{"compound": "RbZnCdBO3Cl2", "space_group": "R3, rhombohedral", "system": "at a pressure of 0.5 GPa", "method": "DFT-HSE06", "cell volume per atom [Å³/atom]": 24}
{"compound": "C12H12S4", "space_group": "P2_1/c, monoclinic", "system": "at a pressure of 8 GPa", "method": "r2SCAN+D3(BJ)", "maximum first-shell bond length around hydrogen [Å]": 1.091, "ΔV/V [%]": -21.13}
{"compound": "mercury cadmium sulfide (Hg3Cd2S5)", "space_group": "R3m, rhombohedral", "method": "DFT-HSE06", "cell volume per atom [Å³/atom]": 26}
{"compound": "intermetallic UPt", "space_group": "Cmcm, orthorhombic", "method": "DFT-PBEsol", "remark": "doubtful: a label or description may not fit the structure that was computed", "cell volume per atom [Å³/atom]": 20, "observed": "volume 21.93 Å³/atom (diffraction)"}
{"compound": "InAl3STe5", "space_group": "Cm, monoclinic", "method": "optB88-vdW", "ΔEf [eV per atom]": -0.6}
{"compound": "Ca3SiO", "space_group": "Imma, orthorhombic", "system": "-1.5% equibiaxial strain in (010)", "method": "DFT-r2SCAN", "E(ε) − E(0) [meV per atom]": 5.026, "average of the two in-plane principal stresses (tension taken as positive) [GPa]": -2.510}
{"compound": "intermetallic Ta3Nb3W4Mo4", "space_group": "Amm2, orthorhombic", "system": "ordered Amm2 structure with 67% unlike-atom pairs", "method": "DFT-r2SCAN", "theoretical density [g/cm3]": 13.86, "mean distance to the closest neighbouring atom [Å]": 2.727, "cell parameter a [Å]": 3.202, "lattice constant b [Å]": 4.589, "c-axis lattice parameter [Å]": 31.65}
{"compound": "MoW2S4Se2", "space_group": "P-3m1, trigonal", "method": "r2SCAN+rVV10", "cell parameter a [Å]": 3.253, "c-axis lattice parameter [Å]": 18.57, "theoretical density [g/cm3]": 7.315, "mean distance to the closest neighbouring atom [Å]": 2.447}
{"compound": "palladium nickel silicide (Pd2NiSi4)", "space_group": "R-3m, rhombohedral", "method": "SevenNet-l3i5 (machine-learned potential)", "bulk modulus [GPa]": 123}
{"compound": "zinc-blende SiGe", "space_group": "F-43m", "system": "-3.6% uniaxial strain along [001]", "method": "MGGAC", "calculated minimum vertical band gap [eV]": 2.901}
{"compound": "intermetallic TiWNi2Al4", "space_group": "Pmm2, orthorhombic", "method": "r2SCAN-L", "cell volume per atom [Å³/atom]": 14}
{"compound": "tantalum sulfide (TaS2)", "space_group": "R-3m, rhombohedral", "system": "[11-20] axis strained uniaxially by -2%", "method": "r2SCAN+D3(BJ)", "cell volume per atom [Å³/atom]": 19, "observed": "unstrained TaS2 (Fmm2): volume 35.06 Å³/atom (diffraction)"}